DFT results

LDA (VWN) gives tetragonal NiPtAl$_2$ [#123] ([100]–[001] shear strain: +1.5%) a near-Fermi-level density of states (DOS, window half-width ≈ 0.2 eV) of 0.414 states/eV per atom and an average band velocity magnitude at E$_F$ of 6.638 10⁵ m/s. PBEsol gives CrPt6Pb [P4/mmm] a near-Fermi-level density of states (DOS, window half-width ≈ 0.2 eV) of 1.110 states/eV per atom, a spin polarisation in the vicinity of the Fermi level of 56.03 %, a largest on-site spin moment of 2.658 μ_B and a M$_{orb}$ for the most magnetic atomic species of 0.202 μ_B. r2SCAN gives A15 V$_3$Al (biaxial ε$_∥$ = +0.5%, (001) plane) a near-Fermi-level density of states (DOS, window half-width ≈ 0.2 eV) of 1.684 states/eV per atom and a mean in-plane stress σ$_∥$ (positive = tensile) of -1.266 GPa. HSE06 predicts that cubic AuGeSb [#216] (+3% strain along the [110] axis, no transverse cell relaxation) has a near-Fermi-level density of states (DOS, window half-width ≈ 0.2 eV) of 0.202 states/eV per atom and an average band velocity magnitude at E$_F$ of 8.932 10⁵ m/s. vdW-DF-cx gives Ag2TeS [Cmc21] a near-Fermi-level density of states (DOS, window half-width ≈ 0.2 eV) of 0.156 states/eV per atom. optB88-vdW gives tetragonal Hf$_3$Sn$_2$ [#127] a near-Fermi-level density of states (DOS, window half-width ≈ 0.2 eV) of 0.772 states/eV per atom, a Voigt–Reuss–Hill shear modulus of 55.72 GPa, a Young's modulus (Voigt–Reuss–Hill average) of 142.6 GPa, a c$_{11}$ of 181.4 GPa, a c$_{12}$ of 77.12 GPa and a c$_{13}$ of 77.36 GPa. optB88-vdW gives tetragonal Sr$_2$Pd$_4$As$_3$Pb [#115] a near-Fermi-level density of states (DOS, window half-width ≈ 0.2 eV) of 0.558 states/eV per atom. r2SCAN gives alpha-molybdenum diboride [#191] (+3% equibiaxial strain in (11$\bar{2}$0), other strain components zero) a near-Fermi-level density of states (DOS, window half-width ≈ 0.2 eV) of 0.523 states/eV per atom, an average band velocity magnitude at E$_F$ of 6.188 10⁵ m/s, a strain energy E$_s$ of 33.86 meV/atom and a mean in-plane stress σ$_∥$ (positive = tensile) of 19.34 GPa. LDA gives hexagonal Sc$_6$PtSe$_2$ [#189] (constrained to the Sc$_6$PtTe$_2$ lattice) a near-Fermi-level density of states (DOS, window half-width ≈ 0.2 eV) of 1.354 states/eV per atom. r2SCAN gives tetragonal vanadium disulfide (VS$_2$) [#136] ([001]–[110] shear strain: +1.12%) a near-Fermi-level density of states (DOS, window half-width ≈ 0.2 eV) of 0.827 states/eV per atom, a strain energy E$_s$ of 0.488 meV/atom and a τ$_{shear}$ of 0.824 GPa. r2SCAN gives Ca2FeMoO6 [I4/m] (on the lattice of Sr2FeMoO6) a near-Fermi-level density of states (DOS, window half-width ≈ 0.2 eV) of 0.202 states/eV per atom, a spin polarisation in the vicinity of the Fermi level of -100 % and a largest on-site spin moment of 3.924 μ_B. When unstrained Ca2FeMoO6 (P21/c) is measured, the ordered moment is 4 μB (for Fe, neutron diffraction). TPSS gives orthorhombic PdCoNi$_6$ [#25] a near-Fermi-level density of states (DOS, window half-width ≈ 0.2 eV) of 1.552 states/eV per atom, a spin polarisation in the vicinity of the Fermi level of -78.57 % and a largest on-site spin moment of 1.847 μ_B. r2SCAN predicts that monoclinic Y$_4$SnGeSe$_2$ [#10] (constrained to the Sc$_4$SnGeSe$_2$ lattice) has a near-Fermi-level density of states (DOS, window half-width ≈ 0.2 eV) of 0.235 states/eV per atom. PBEsol gives Ag2Cu2Al [Imm2] (-2% uniaxial strain along [100]) a near-Fermi-level density of states (DOS, window half-width ≈ 0.2 eV) of 0.269 states/eV per atom and a tension-positive uniaxial stress of -0.783 GPa. PBEsol gives orthorhombic Ru$_2$PtPdNi$_4$ [#25] a near-Fermi-level density of states (DOS, window half-width ≈ 0.2 eV) of 1.695 states/eV per atom. r2SCAN predicts that tetragonal CuSiP$_2$ [#122] has a near-Fermi-level density of states (DOS, window half-width ≈ 0.2 eV) of 0.542 states/eV per atom. OFR2 predicts that Cu3Ir4 [I4/mmm] has a near-Fermi-level density of states (DOS, window half-width ≈ 0.2 eV) of 0.833 states/eV per atom. SCAN+rVV10 gives NaCl-type neptunium arsenide a near-Fermi-level density of states (DOS, window half-width ≈ 0.2 eV) of 4.854 states/eV per atom, an average band velocity magnitude at E$_F$ of 0.520 10⁵ m/s, a spin polarisation in the vicinity of the Fermi level of 98.04 % and a largest on-site spin moment of 3.896 μ_B. Measurements on it find an ordered moment of 2.5 μB (NaCl type, for Np). r2SCAN predicts that rhombohedral Nb$_3$CrN$_4$ [#166] (remark: doubtful) has a near-Fermi-level density of states (DOS, window half-width ≈ 0.2 eV) of 0.405 states/eV per atom and a largest on-site spin moment of 2.742 μ_B. PBEsol gives B19 TiAu [#51] (under 7.5 GPa) a near-Fermi-level density of states (DOS, window half-width ≈ 0.2 eV) of 0.923 states/eV per atom, an average band velocity magnitude at E$_F$ of 3.375 10⁵ m/s, a spin polarisation in the vicinity of the Fermi level of 5.13 % and a largest on-site spin moment of 0.369 μ_B. Experimentally, TiAu (Pmma) has an ordered moment of 0.15 μB (for Ti, at 2 K, by neutron diffraction, on a polycrystal). TM gives TaPt3 [Pm-3m] (+2% biaxial strain in the (110) plane) a near-Fermi-level density of states (DOS, window half-width ≈ 0.2 eV) of 1.226 states/eV per atom, an average band velocity magnitude at E$_F$ of 2.504 10⁵ m/s, a strain energy E$_s$ of 15.04 meV/atom and a mean in-plane stress σ$_∥$ (positive = tensile) of 7.977 GPa. LDA+SOC predicts that tetragonal Ti$_5$Fe$_4$Au [#123] has a near-Fermi-level density of states (DOS, window half-width ≈ 0.2 eV) of 0.515 states/eV per atom. r2SCAN predicts that hexagonal Pt$_2$Si$_3$ [#194] (biaxial ε$_∥$ = +3%, (10$\bar{1}$0) plane) has a near-Fermi-level density of states (DOS, window half-width ≈ 0.2 eV) of 0.281 states/eV per atom and a mean in-plane stress σ$_∥$ (positive = tensile) of 7.730 GPa. PBEsol predicts that tetragonal Nb$_8$Rh [#139] has a near-Fermi-level density of states (DOS, window half-width ≈ 0.2 eV) of 0.823 states/eV per atom.